With PET-MAD-S 1.6 (machine-learned potential), we obtain for La2Sc2Sn2N (I4/mmm) a GH of 36.75 GPa, a Young's modulus E in the Hill approximation of 91.01 GPa, an elastic stiffness coefficient c11 of 112.3 GPa, an elastic stiffness coefficient c12 of 46.03 GPa, an elastic stiffness coefficient c13 of 28.03 GPa and an elastic stiffness coefficient c33 of 97.21 GPa.
Calculations on ordered Mg0.5Hg0.5Te (P3m1) (at 4 GPa) with WC yield an atomic volume of 31.2 Å^3/atom.
With GW (G₀W₀@r2SCAN), we obtain for BeHg2ZnTe4 (R3m) (+2.4% biaxial strain in the (10-10) plane, other dimensions held) a computed bandgap energy of 0.55 eV.
With DFT (PBEsol), we obtain for Mg2IrAl3 (P63/mmc) a bulk modulus B of 105 GPa.
Calculations on ZrGe (Cmcm) with DFT (r2SCAN) yield a cell length a of 3.829 Å, a unit cell dimension b of 10.14 Å, a unit cell dimension c of 3.865 Å, a density ρ of 7.249 g cm⁻³ and a mean nearest-neighbour (NN) spacing of 2.684 Å.
Calculations on Cu2SnSiS4 (I-42m) (on the lattice of Cu2CoSiS4) with DFT (PBEsol) yield an average DOS within approximately ±0.2 eV of the Fermi level of 0.184 states/eV per atom.
Calculations on Cd4Cu (I4/mmm) (on the lattice of Au4Cu) with PET-OMat-S (machine-learned potential) (remark: without LO-TO splitting) yield a highest Γ-point phonon frequency of 209 1/cm.
Calculations on Ta4Au (Fmmm) (-1% biaxial strain in the (010) plane) with EAM (force field) (remark: doubtful: it relaxed to a cell whose proportions differ from the given one's by over 8%; without LO-TO splitting) yield a highest Γ-point phonon frequency of 170 1/cm.
Calculations on C40 NbGe2 with hybrid DFT (HSE06) yield a computed bandgap energy of 0.00 eV. As measured, NbGe2 (P6222) has a band gap of 0 eV (a metal, no gap).
Calculations on Li5H4F (R-3m) with r2SCAN+D3(BJ) yield a static dielectric constant ε0 of 11.0.
With hybrid DFT (HSE06), we obtain for ScInGa2N4 (R-3m) (-2.4% biaxial strain in the (0001) plane) a computed bandgap energy of 2.53 eV.
Calculations on MoP (P-6m2) (-1.5% biaxial strain in the (11-20) plane) with HSE03 yield a computed bandgap energy of 0.00 eV. As measured, unstrained MoP (P-6m2) has a band gap of 0 eV (a metal, no gap).